Simulation summary

Compound; Symmetry; Case; Method; Computed band gap [eV]; lab value
cubic SrSnO3; -; -; LDA (VWN); 0.79; SrSnO3 (Pnma): band gap = 4.1 eV
La2ScAlO6; I4/m; +1% biaxial strain in the (100) plane; DFT-PBE; 3.36; -
Rb2CdSnBr6; P4/mmm; -; DFT-PBE; 0.00; -
Sb2Te3; -; 2D sheet, +1.5% biaxial strain in its plane; HSE03; 0.79; -
rock salt CsI; -; -; DFT-PBE; 3.87; CsI (Pm-3m): band gap = 6.2 eV
Hf2ZrTiS8; I-42m; -; DFT-PBEsol; 0.61; -
ScNiAs; F-43m; -; GW (G₀W₀@PBE); 0.96; -
Zr2SnPtS8; C2/m; -1.2% biaxial strain in the (100) plane; GFN1-xTB (tight binding); 0.25; -